Computed values

When ordered MoS1.5Te0.5 in P3m1 (-4.5% equibiaxial strain in (0001)) is calculated with PBE+D3(BJ), the calculated VBM–CBM gap is 0.26 eV.

When hafnium vanadium nitride (HfVN2) in P4/mmm is calculated with PW91, the calculated VBM–CBM gap is 0.00 eV.

When a sheet of CdI2 (+2% biaxial strain in its plane) is calculated with WC, the calculated VBM–CBM gap is 2.49 eV.

When Ta2Rh in I4/mcm is calculated with r²SCAN, the calculated VBM–CBM gap is 0.00 eV.

We ran GFN1-xTB (tight binding) on SiC in R-3m (-0.8% [11-20] uniaxial strain) and found that its calculated VBM–CBM gap is 0.88 eV. When unstrained SiC (hexagonal, c = 1.5117 nm, P63mc) is measured, the band gap is 2.86 eV (300 K).

We ran GGA-PBE on a 2D sheet of iron gallium sulfide (FeGa2S4) (in-plane strain: +0.75%, biaxial) and found that its calculated VBM–CBM gap is 0.00 eV.

We ran HSE06@PBE on In4GaP4As in Cm (+1% equibiaxial strain in (001)) (remark: doubtful: the k-mesh, or the interpolation on it, may be too coarse) and found that its calculated VBM–CBM gap is 1.16 eV.

We ran HSE06@PBE on ordered W0.25Mo0.75S2 in Pmm2 and found that its calculated VBM–CBM gap is 1.41 eV.

We ran DFT-LDA on hafnium tungsten nitride (HfWN) in P31m and found that its calculated VBM–CBM gap is 0.00 eV.

We ran GW (G0W0 from PBE) on WZ InP (-1% [0001] uniaxial strain) and found that its calculated VBM–CBM gap is 1.22 eV. As measured, InP (P63mc) has a band gap of 1.42 eV (nanostructure, 300 K, photoluminescence).

We ran AM05 on Hg5SSe4 in R3m and found that its calculated VBM–CBM gap is 0.00 eV.

When GaB5N4P2 in Amm2 is calculated with HSE06@PBE, the calculated VBM–CBM gap is 1.17 eV.